Compound & Space group & System & Theory & Remark & Result & experiment \\
\hline
RaAc$_{11}$Sb$_{4}$Te$_{8}$ & No. 164 & - & r²SCAN+rVV10 & - & volume 38.4 Å^3/atom & - \\
Cu$_{11}$Au$_{7}$Si$_{2}$ & No. 12 & - & DFT (r2SCAN) & - & enthalpy of formation -0.03 eV per atom & - \\
LaThSiO4N & P21/c & - & DFT (r2SCAN) & - & magnetic moment per atom 0.00 μB/atom & - \\
ErGa$_{6}$ & No. 125 & - & DFT (r2SCAN) & - & enthalpy of formation -0.33 eV per atom & - \\
Ti$_{2}$WB$_{7}$ & No. 166 & - & DFT (r2SCAN) & - & magnetic moment per atom 0.00 μB/atom & - \\
LaAg5 & P6/mmm & - & DFT-LDA & - & volume 19.7 Å^3/atom & - \\
Hf$_{4}$TlGaPbN$_{2}$ & No. 156 & (0001) surface plane & the study of a molecule's splitting in DFT (r²SCAN, on a path from the gas that only a learned potential relaxed) & on the Hf side of (0001) & r2SCAN E$_{act}$ for surface dissociation of H$_{2}$ (gas-phase initial state) 0 eV & - \\
SrAgSF & No. 129 & (111) surface plane & r²SCAN+rVV10 & - & γ$_{surf}$ 0.87 J/m² & - \\
KAg$_{2}$VO$_{4}$ & No. 140 & - & r²SCAN+rVV10 & - & effective mass of electrons 2.81 m_0 & - \\
Rb$_{2}$NaBi & No. 194 & - & r²SCAN+rVV10 & - & enthalpy of formation -0.51 eV per atom & - \\
Ti$_{47}$NiGe$_{48}$ & No. 6 & - & DFT (r2SCAN) & - & magnetic moment per atom 0.00 μB/atom & - \\
Zn$_{3}$Be$_{4}$O$_{7}$ & No. 4 & - & DFT (r2SCAN) & - & r2SCAN high-frequency relative permittivity 3.46 & - \\
MgZn$_{3}$Te$_{4}$ & No. 121 & - & hybrid DFT (HSE06) & - & calculated energy gap 2.39 eV & MgZn3Te4 (alloy, F-43m): band gap = 2.4 eV (UV-vis-NIR transmittance) \\
Na$_{4}$Fe$_{5}$Ge$_{4}$Si$_{3}$O$_{24}$ & No. 1 & - & r²SCAN+U & - & volume 11.4 Å^3/atom & - \\
Li$_{2}$SrBr$_{4}$ & No. 36 & - & DFT (r2SCAN) & - & mass density 3.88 g/cc; ΔE vs. competing phases 19 meV/atom; cohesive energy 3.48 eV per atom & - \\
AlW(PO$_{4}$)$_{3}$ & No. 148 & - & DFT (r2SCAN) & - & magnetic moment per atom 0.00 μB/atom & - \\